We ran rev-vdW-DF2 on Pd2TeSe2 (space group R-3m) and found that its E_form is -0.27 eV atom⁻¹.

When RbNaAl2Te4 (space group P4/nbm, #125) is calculated with r2SCAN+rVV10, the E_form is -0.87 eV atom⁻¹.

When Pd6PH2 (space group P4/mmm, #123) is calculated with r2SCAN, the E_form is -0.27 eV atom⁻¹.

We ran r2SCAN on Co4Be17Al3 (space group P-4m2, #115) and found that its E_form is -0.28 eV atom⁻¹.

When NaAlTe3 (space group Pnma, #62) is calculated with r2SCAN+rVV10, the E_form is -0.65 eV atom⁻¹.

We ran r2SCAN on MgAl2S4 (space group Cmcm, #63) and found that its E_form is -1.36 eV atom⁻¹.

We ran r2SCAN+rVV10 on Sc4PtAu3Sn3Sb (space group R3m, #160) and found that its E_form is -0.95 eV atom⁻¹.

When Ba3P (space group C2/m, #12) is calculated with LDA, the E_form is -0.60 eV atom⁻¹.

When In3As2P (space group I-4m2, #119) is calculated with r2SCAN+rVV10, the E_form is -0.35 eV atom⁻¹.

We ran r2SCAN on La7Ti8O24 (space group R32, #155) and found that its E_form is -3.55 eV atom⁻¹.

When PmPd2In (space group Fm-3m, #225) is calculated with r2SCAN, the E_form is -0.81 eV atom⁻¹.

When AlSi4C4N (space group Pmn21) (no spin) is calculated with r2SCAN+rVV10, the E_form is -0.57 eV atom⁻¹.

We ran r2SCAN on LaZn2Si2 (space group I4/mmm, #139) and found that its E_form is -0.47 eV atom⁻¹.

We ran r2SCAN on MoO3 (space group P-1, #2) and found that its E_form is -2.07 eV atom⁻¹. Measurements on MoO3 (orthorhombic MoO3 type, Pnma) find a formation enthalpy of -180.3 kcal/mol (298 K).

We ran r2SCAN on MgZnNiO3 (space group P3m1, #156) and found that its E_form is -1.88 eV atom⁻¹.

We ran r2SCAN+rVV10 on orthorhombic SiAs2 (spin polarization neglected) and found that its E_form is -0.10 eV atom⁻¹. In the lab, SiAs2 (Pbam) shows a formation enthalpy of -11.1 kJ/mol (298 K, direct synthesis drop calorimetry).